Computed values

formula & space group & case & experiment & functional & remark & result \\
\hline
zinc-blende GaP & - & external pressure of 8 GPa & GaP (F-43m) at ambient pressure: volume = 20.24 Å³/atom (diffraction) & LDA & - & atomic volume 18.7 Å³ per atom \\
CaMg2Sb2 & #164 & ε_biax = -1.5% in the (0001) plane & - & GW (G₀W₀@PBEsol) & - & calculated Eg 1.62 eV \\
rhombohedral GeSe & - & - & - & PBEsol & doubtful: the gap is so narrow that the bands may be inverted & CBM effective mass 0.11 m_0 \\
ordered In0.5Al0.5P & #156 & ε_biax = +0.8% in the (0001) plane & - & GLLB-SC & - & CBM effective mass 0.37 m_0 \\
ordered Si0.5Ge0.5 & #51 & - & - & PET-OMat-S (machine-learned potential) & - & ΔHf 0.02 eV per atom \\
MgSe & #36 & - & MgSe (Fm-3m): bulk modulus = 62.8 GPa (powder, energy-dispersive X-ray diffraction under pressure) & PBEsol & - & bulk modulus B0 48 GPa \\
TaW3 & #221 & - & - & PBE & - & density of electronic states g(E) within roughly 0.2 eV on either side of the Fermi level 1.373 states/eV per atom; Fermi velocity averaged over the Fermi surface 3.541 10⁵ m/s \\
2H-SnS2 & - & ε_biax = -1.6% in the (0001) plane & unstrained SnS2 (hexagonal, P-3m1): band gap = 2.22 eV (300 K) & GW (G₀W₀@PBE) & - & calculated Eg 2.09 eV \\
BN & P-6m2 & - & - & rev-vdW-DF2 & doubtful & hole effective mass (harmonic mean over directions) 0.918 m_0 \\
LaPd2Pb & #123 & - & - & PBEsol & - & bulk modulus B0 94 GPa \\
ilmenite CdTiO3 & #148 & - & volume = 11.85 Å³/atom (diffraction) & PBE & - & atomic volume 12.2 Å³ per atom \\
half-Heusler TiNiSb & - & - & volume = 16.92 Å³/atom (diffraction) & PBEsol & - & atomic volume 16.9 Å³ per atom \\